Computed values

formula & space group & system & method & remark & result & experimental value \\
\hline
(110) Al1 In1 N2 surface & I-42d, tetragonal & film 8.4 angstroms in thickness & PBE & - & ionisation energy 5.21 eV & - \\
tetragonal ZrOS & P4/nmm & (100) surface, 3.6 Å film & PBEsol0 & - & calculated E_g^dir 3.978 eV & - \\
(110) anatase-type stannic oxide surface & I41/amd, tetragonal & film 4.3 angstroms in thickness & PBE & - & EA 4.71 eV & SnO2 (P42/mnm): electron affinity = 4.5 eV \\
(110) rocksalt cerium monosulfide surface & - & film 16.1 angstroms in thickness & SevenNet-0 (machine-learned potential) & - & surface energy per unit area 1.02 J/m2 & - \\
(001) bcc iron surface & - & film 7.0 angstroms in thickness & PBE & - & workfunction 3.54 eV & work function = 4.67 eV ((001) face) \\
(010) Cu1 Ga1 S1 Se1 surface & Cc, monoclinic & film 7.7 angstroms in thickness & LDA & - & ionisation energy 5.38 eV & - \\
rock-salt TaC & Fm-3m & (001) surface, 17.9 Å film & PBEsol & - & workfunction 3.76 eV & work function = 4.3 eV ((001) face, experiment quoted from Aizawa) \\
(11-20) Cd1 Mg1 S4 Zn2 surface & P3m1, trigonal & film 3.9 angstroms in thickness & PBEsol & - & EA 3.48 eV & - \\
Sb1 Sc1 Se1 Te2 & - & free-standing 2D crystal & PBEsol & doubtful & EA 4.03 eV & - \\
NbWS2Se2 & Cm & - & PBE+D3(BJ) & - & density of electronic states g(E) within roughly 0.2 eV on either side of the Fermi level 0.494 states/eV per atom & - \\
(110) rocksalt magnesia surface & - & film 6.0 angstroms in thickness & MS2 & - & EA 2.68 eV & MgO (Fm-3m): electron affinity = 0.85 eV \\
(11-20) Co1 Rh1 surface & P-6m2, hexagonal & film 8.0 angstroms in thickness & LDA & - & density of electronic states g(E) within roughly 0.2 eV on either side of the Fermi level 1.760 states/eV per atom; spin polarization ratio near the Fermi energy -26.19 %; highest spin moment of any atom 1.944 μB & - \\
ScAlN2 & I41/amd & - & PET-MAD-S 1.6 (machine-learned potential) & - & formation enthalpy -1.75 eV atom⁻¹ & - \\
SnBiSbTe4 & C2/m & sheet, 1 layer & r2SCAN+rVV10 & - & formation enthalpy -0.18 eV atom⁻¹ & - \\
magnesium silicon nitride & P3m1, trigonal & - & SevenNet-0+D3(BJ) (machine-learned potential) & - & V/N 10.9 Å3/atom & - \\
D022 niobium trialuminide & I4/mmm, tetragonal & zirconium-for-niobium substitution (Zr_Nb), 1/9 substitution & PBE & doubtful: it includes the strain energy of another functional's geometry & substitution energy E_sub -0.04 eV & - \\
K4ZnAs2 & R-3m & - & PBE0@PBE & - & calculated E_g 2.00 eV & - \\
GeSi3O8 & Immm & neutral Si vacancy (site 1 of 2), 36-atom cell, from the pure elements & PBE & - & ΔE_f 13.32 eV & - \\
BaNCSCl & P21/m & - & PET-OMat-S (machine-learned potential) & - & formation enthalpy -1.22 eV atom⁻¹ & - \\
(010) Ga2 In1 Sb3 surface & Cm, monoclinic & film 13.5 angstroms in thickness & r²SCAN & - & surface energy per unit area 0.53 J/m2 & - \\
Hf2 S5 Se1 Zr1 & Cm, monoclinic & - & PET-OMat-S+D3(BJ) (machine-learned potential) & - & formation enthalpy -1.64 eV atom⁻¹ & - \\
(100) In1 N6 Sc5 surface & C2/m, monoclinic & film 4.8 angstroms in thickness & PBEsol & - & workfunction 3.52 eV & - \\
hexagonal diamond Sn & P63/mmc & (0001) surface, 3.9 Å film, hydrogen-capped & r2SCAN+D3(BJ) & doubtful: it includes the strain energy of another functional's geometry & surface energy referenced to the bulk and molecular H2 0.395 J/m2 & - \\
rhombohedral antimony & - & - & PET-OMat-S (machine-learned potential) & - & V/N 32.0 Å3/atom & volume = 29.99 Å³/atom (78 K, diffraction) \\